Simulation summary

| crystal | space group | case | method | remark | volume [Å^3/atom] | measured |
|---|---|---|---|---|---|---|
| AgIn3Rh2 | P4/mmm, #123 | - | r2SCAN | - | 17.6 | - |
| AgInSrZn2 | Imm2, #44 | - | HSEsol | - | 22.4 | - |
| Hf2Zr2CN3 | Pmmm | - | r2SCAN | - | 12.0 | - |
| Ti4Si3Pd | P4/mmm | - | r2SCAN | - | 14.5 | - |
| CsGaSe2 | C2/c, #15 | - | MACE-MPA-0 (machine-learned potential) | - | 36.7 | - |
| BaC2Fe2 | I4/mmm, #139 | - | PBEsol | - | 13.5 | - |
| AgCoIrNi | Pmm2, #25 | - | HSE06 | - | 14.4 | - |
| GaMgPt2 | P4/mmm, #123 | - | PBEsol | - | 15.0 | - |
| Al2Ga3N4P | Cm, #8 | - | HSE06 | - | 12.4 | - |
| Ru3Ta4W2 | P-3m1, #164 | - | r2SCAN | - | 16.0 | - |
| As2BrIZn4 | I-4, #82 | (100)-plane biaxial strain: +1.6% | r2SCAN | - | 26.4 | - |
| O8PSr3V | R3m, #160 | under an applied pressure of 10 GPa | HSE06 | - | 12.3 | - |
| In4NP2As | R3m | - | HSE06 | - | 23.6 | - |
| AlCo4Nb | F-43m, #216 | uniaxial strain ε = +1.5% along [001] | r2SCAN | - | 11.9 | - |
| Al3Mo2 | C2/m, #12 | - | SevenNet-l3i5 (machine-learned potential) | doubtful: it relaxed to a cell whose proportions differ from the given one's by over 8% | 15.6 | - |
| ZrNbMn2 | P4/mmm | - | PET-OMat-S (machine-learned potential) | - | 15.2 | - |
| K2ZnSiTe4 | I-42m | - | PET-OMat-S+D3(BJ) (machine-learned potential) | - | 30.5 | - |
| MnP-type PW | - | - | r²SCAN-L | - | 14.8 | volume = 14.39 Å³/atom (diffraction) |
| ScTa2 | Fd-3m, #227 | - | r2SCAN | - | 20.5 | - |
| Hg5MgS2Te4 | P3m1, #156 | - | MACE-MPA-0 (machine-learned potential) | - | 33.4 | - |
| Pd2W | Immm, #71 | (001)-plane biaxial strain: +1% | PET-MAD-S 1.6 (machine-learned potential) | - | 15.1 | - |
| GaInTe2 | P3m1, #156 | (0001)-plane biaxial strain: +2.4% | rVV10 | - | 35.3 | - |
| AuS3Sb | Cmc21, #36 | - | LDA | doubtful: it relaxed to a cell whose proportions differ from the given one's by over 8% | 21.2 | - |
| BaO | F-43m, #216 | - | LDA | - | 24.4 | - |